DFT results

| formula | space group | theory | volume [Å³ per atom] | observed |
|---|---|---|---|---|
| MgIrP | Pmc21 | DFT (r2SCAN) | 16.4 | - |
| Ba5Se3Cl4 | R-3m, #166 | r²SCAN+rVV10 | 34.1 | - |
| Cd3O2Cl2 | P2_1/c, #14 | r²SCAN+rVV10 | 18.2 | - |
| Co2TbSi2 | I4/mmm, #139 | DFT (r2SCAN) | 14.5 | volume 14.82 Å³/atom (diffraction) |
| Al6Zn3Ni2Ba | P6/mmm, #191 | DFT-PBEsol | 17.3 | - |
| PdAsS | P213 | DFT-PBEsol | 17.3 | volume 17.56 Å³/atom (diffraction) |
| stannite ZnCu2SiTe4 | I-42m, #121 | r²SCAN+rVV10 | 26.2 | - |
| AuKS | Pmma, #51 | DFT (r2SCAN) | 27.9 | AuKS (Cmcm): volume 26.89 Å³/atom (diffraction) |